DFT results

Calculations on L21 CrRu2Sn with DFT (PBEsol) (remark: not the ground state) yield a volume of 14.6 Å³ per atom.
With PET-OMat-S (machine-learned potential), we obtain for Pb2Sn2S3Se in P4mm a volume of 27.0 Å³ per atom.
With DFT (r2SCAN), we obtain for CsMnBr3 (cesium manganese tribromide) in P63/mmc (remark: not the ground state) a volume of 33.4 Å³ per atom. When it is measured, the volume is 32.76 Å³/atom (diffraction).
Calculations on VMoGe4 in Cmmm with PET-OMAD-S (machine-learned potential) yield a volume of 14.6 Å³ per atom.
Calculations on Sr2MnO3F in P4/nmm with MACE-MPA-0 (machine-learned potential) (remark: not the ground state) yield a volume of 14.5 Å³ per atom.
With DFT (r2SCAN), we obtain for stannite copper cadmium germanium sulfide a volume of 19.8 Å³ per atom. In the lab, Cu2CdGeS4 (Pmn21) shows a volume of 19.85 Å³/atom (diffraction).
Calculations on CdMg3Zn2Te6 in Cm with SevenNet-l3i5+D3(BJ) (machine-learned potential) yield a volume of 31.8 Å³ per atom.
With hybrid DFT (HSE06), we obtain for La2Ni2O5 in C2/c a volume of 12.7 Å³ per atom.
With MS0, we obtain for TaPt2Al5 in Fmmm a volume of 15.0 Å³ per atom.
With PET-OMAD-S+D3(BJ) (machine-learned potential), we obtain for ordered BiSbS1.5Te1.5 in Pm a volume of 27.1 Å³ per atom.
Calculations on ordered InP0.6Sb0.4 in Imm2 with PET-OMat-S (machine-learned potential) yield a volume of 30.1 Å³ per atom.
Calculations on La2Pd6Al in R-3m with DFT (r2SCAN) yield a volume of 19.1 Å³ per atom.
With DFT (PBEsol), we obtain for ordered Ba0.5Sr0.5CuO4 in P1 (remark: doubtful: it relaxed to a cell whose proportions differ from the given one's by over 8%) a volume of 13.6 Å³ per atom.
With DFT (r2SCAN), we obtain for Au8In2Ge in Immm a volume of 19.1 Å³ per atom.
With DFT (PBEsol), we obtain for Co3IrAl4 in Im-3m a volume of 11.9 Å³ per atom.
Calculations on SrRhAuGa2 in P4/nmm with DFT (PBEsol) yield a volume of 19.8 Å³ per atom.